Q: What does HSE give for the AsClMg₂ (112̄0) surface (No. 160) (slab thickness = 4.4 Å)?
A: The calculated minimum direct energy gap is 2.643 eV.

Q: What does HSE give for the BC8 Si (110) surface (7.0 Å thick hydrogen-passivated film)?
A: The calculated minimum direct energy gap is 1.803 eV.
Experimentally, bulk Si (Ia-3) has a band gap of 0.03 eV (far-infrared transmission).